Experiment gives Li (Im-3m) a longitudinal speed of sound of 6.03 km/s, a transverse speed of sound of 2.29 km/s (polycrystal, 295 K, ultrasonic pulse-echo) and a Debye temperature of 344 K (bcc). r²SCAN gives Li in Im3̄m a v_L of 5.90 km s⁻¹, a transverse sound velocity v_t of 2.88 km s⁻¹ and a Debye temperature T_D of 312 K.
r2SCAN+SOC predicts that Mg₂MnPt₉ in P4/mmm has a m_L(Mn) with spins along the c direction of 0.023 Bohr magnetons and an orbital moment μ_L of Mn for spins parallel to the a axis of 0.026 Bohr magnetons.
r²SCAN predicts that Cs₂AcPu₃O₁₂ in P1̄ has a μ_0M_s of 0.11 T.
r²SCAN predicts that Ca₂CuRuO₆ in P2₁/c has a magnetic Curie temperature of 272 K, a T_MF of 343 K, a θ_CW of -207 K, a magnon bandwidth W of 157 meV, a spin wave stiffness parameter D_sw of 1240 meV Å² and an exchange stiffness constant of 4.5 pJ/m.
r2SCAN+SOC gives HfVInC in P63mc a m_L(In) with spins along the c direction of -0.002 Bohr magnetons and an orbital moment μ_L of In for spins parallel to the a axis of -0.002 Bohr magnetons.
r2SCAN+rVV10 and r2SCAN gives CdZnTeSe in I2₁2₁2₁ an effective mass of the hole polaron of 0.62 m_0.
r2SCAN with HSE06 band edges predicts that niobium at the zirconium position in Zr(PO₄)F in C2/c (in the growth that favours it most) has a formation energy ΔE_f with the Fermi level at the center of the bandgap of 0.12 eV.
r²SCAN predicts that garnet-type Ca₃Rh₂Ge₃O₁₂ (at 300 K) has a κ_L of 8.5 W m-1 K-1, an isotopically pure lattice thermal conductivity of 8.5 W m-1 K-1, a lattice thermal conductivity at a grain size of 100 nm of 5.2 W m-1 K-1, a phonon thermal diffusivity of 3.3 mm²/s, a C_V of 2.61 MJ/(m³ K) and an anharmonic linewidth/frequency (heat-capacity-weighted, %) of 1.1.
r²SCAN predicts that YAgAu in P4/nmm has a magnitude of C_Q(Au) of 201 MHz and a highest NQR transition frequency for Au of 100 MHz.
r²SCAN predicts that amorphous Ti0.8Si0.2O2 on SiGe (remark: a learned potential made the glass; this method failed its lab check) has a gate dielectric density of 2.712 g/cc and a gate dielectric optical permittivity ε_opt of 3.551.
HSE predicts that Te on Sb's site in Ag2BiSbSe4 in Imma (remark: further charges may be stable) has a (+/0) CTL above the VBM of 0.35 eV and a (+/0) CTL below the CBM of 0.31 eV.
r²SCAN gives V3Sn on InGaAs2(001) an areal energy density of the interface of 0.29 J/m².
r²SCAN gives Ni₆GeTe₂ in I4mm a universal elastic anisotropy (A_U) of 0.94.
HSE06+SOC gives hole transport in Li₃TaO₄ in P2/c a maximum PF/τ at 300 K of 9.8 ×10¹⁰ W/(m K² s), a maximum PF/τ at 600 K of 17 ×10¹⁰ W/(m K² s) and a maximum PF/τ at 900 K of 20 ×10¹⁰ W/(m K² s).
r2SCAN+SOC predicts that Mg₆Co₂In in Immm has a MAE density of 0.049 MJ/m³ and a MAE of 0.027 meV per magnetic atom.
GW (G0W0 from r2SCAN) gives Ag₂MgGeSe₄ in I4̄ a calculated energy gap of 1.89 eV.